compound, symmetry, method, formation energy [eV/atom], experimental value
CsBF4, I41/amd, r²SCAN+rVV10, -3.29, "CsBF4 (Pnma): formation enthalpy -1888 kJ/mol, or -3.261 eV/atom (298.15 K, National Bureau of Standards critical evaluation of thermochemical measurements)"
Ho5In3, I4/mcm, GGA-PBEsol, -0.39, -
BiBr3, P42/m, r²SCAN+D4, -0.68, BiBr3 (P21/c): formation enthalpy -276.1 kJ/mol (298 K)
lithium nickel dioxide, C2/c, HSE, -1.51, "LiNiO2 (R-3m): formation enthalpy -593.2 kJ/mol (powder, 298 K, high-temperature oxide melt drop solution calorimetry)"
Al2TiVO6, R-3, r²SCAN, -3.10, -
RbPbSbF6, Imm2, r²SCAN+rVV10, -2.60, -
Li2BaGe, Pmmn, GGA-PBE, -0.41, -
Li2MnTeO6, P-31c, GGA-PBE, -1.61, -
Co2NiGa, P4/mmm, r²SCAN, -0.11, -
BaAuPb, P-62m, GGA-PBE, -0.61, -
LiNi2As2, I4/mmm, r²SCAN, -0.40, -
MgCo6Si6, P6/mmm, GGA-PBE, -0.46, -